{"formula": "LaYIn₄", "sg": "Imm2", "xc": "r²SCAN", "remark": "the magnetic order is undecided", "largest atomic moment [μB]": 0.12, "magnetisation [T]": 0.03, "size of the spin polarisation at Fermi level [%]": 7, "lead of parallel spins over the best other order [meV per magnetic atom]": 3}
{"formula": "Cu3ZnFe8O16", "sg": "P1", "xc": "r2SCAN+U", "largest atomic moment [μB]": 3.97, "magnetisation [T]": 0.90, "lead of parallel spins over the best other order [meV per magnetic atom]": -107}
{"formula": "ZrFe2Cu", "sg": "R3m", "xc": "r²SCAN", "largest atomic moment [μB]": 3.16, "magnetisation [T]": 0.00, "size of the spin polarisation at Fermi level [%]": 0.00, "lead of parallel spins over the best other order [meV per magnetic atom]": -24}
{"formula": "Fe16Ti7O32", "sg": "P-4", "xc": "r2SCAN+U", "largest atomic moment [μB]": 3.79, "magnetisation [T]": 0.00, "lead of parallel spins over the best other order [meV per magnetic atom]": -30}
{"formula": "RuRe₂O₆", "sg": "Pbcn", "xc": "r²SCAN", "remark": "the magnetic order is undecided", "largest atomic moment [μB]": 0.45, "magnetisation [T]": 0.07, "size of the spin polarisation at Fermi level [%]": 8, "lead of parallel spins over the best other order [meV per magnetic atom]": 1}
{"formula": "CaFe₃O₄", "sg": "I4̄2m", "xc": "r²SCAN", "remark": "the magnetic order is undecided", "largest atomic moment [μB]": 3.32, "magnetisation [T]": 0.49, "lead of parallel spins over the best other order [meV per magnetic atom]": -112}
{"formula": "TiNbFe₄Sn₂", "sg": "P4/mmm", "xc": "PBEsol", "largest atomic moment [μB]": 0.79, "magnetisation [T]": 0.00, "size of the spin polarisation at Fermi level [%]": 0.00, "lead of parallel spins over the best other order [meV per magnetic atom]": -20}
{"formula": "WFeB", "sg": "Pnma", "experimental value": "ordered moment = 0.8 μB (for Fe, 8 K, neutron powder diffraction)", "xc": "r²SCAN", "largest atomic moment [μB]": 1.99, "magnetisation [T]": 0.00, "size of the spin polarisation at Fermi level [%]": 0.00, "lead of parallel spins over the best other order [meV per magnetic atom]": -64}
{"formula": "LiMgMn₃Si₈B₄₈", "sg": "Pm", "xc": "r²SCAN", "largest atomic moment [μB]": 3.88, "magnetisation [T]": 0.29, "size of the spin polarisation at Fermi level [%]": 100, "lead of parallel spins over the best other order [meV per magnetic atom]": 5.9}
{"formula": "Al₂TiS₄", "sg": "P3̄m1", "xc": "r2SCAN+rVV10", "remark": "the magnetic order is undecided", "largest atomic moment [μB]": 1.18, "magnetisation [T]": 0.00, "size of the spin polarisation at Fermi level [%]": 0.00}
{"formula": "Mn₂Ir", "sg": "Cmcm", "xc": "r²SCAN", "largest atomic moment [μB]": 3.68, "magnetisation [T]": 0.00, "size of the spin polarisation at Fermi level [%]": 0.00, "lead of parallel spins over the best other order [meV per magnetic atom]": -331}
{"formula": "VSb₂O₆", "sg": "P3̄1m", "xc": "r2SCAN+U", "largest atomic moment [μB]": 2.33, "magnetisation [T]": 0.00, "lead of parallel spins over the best other order [meV per magnetic atom]": -5}
{"formula": "CaCu₃GeTc₃O₁₂", "sg": "R3̄", "xc": "r2SCAN+U", "largest atomic moment [μB]": 1.49, "magnetisation [T]": 0.00, "lead of parallel spins over the best other order [meV per magnetic atom]": -159.5}
{"formula": "SnReCl₆", "sg": "P3̄", "xc": "r2SCAN+rVV10", "largest atomic moment [μB]": 1.73, "magnetisation [T]": 0.00, "lead of parallel spins over the best other order [meV per magnetic atom]": -21}
{"formula": "YCo₃Ti₂N₄", "sg": "P2₁/m", "xc": "r²SCAN", "remark": "the magnetic order is undecided", "largest atomic moment [μB]": 2.16, "magnetisation [T]": 0.42, "size of the spin polarisation at Fermi level [%]": 37, "lead of parallel spins over the best other order [meV per magnetic atom]": 0.0}
{"formula": "MnSi", "sg": "P21/c", "experimental value": "MnSi (B20, P213): ordered moment = 0.4 μB (for Mn, approximate, helical ordered state), saturation magnetisation = 0.205 T (bulk)", "xc": "r²SCAN", "remark": "the magnetic order is undecided", "largest atomic moment [μB]": 2.07, "magnetisation [T]": 0.96, "size of the spin polarisation at Fermi level [%]": 72, "lead of parallel spins over the best other order [meV per magnetic atom]": 1}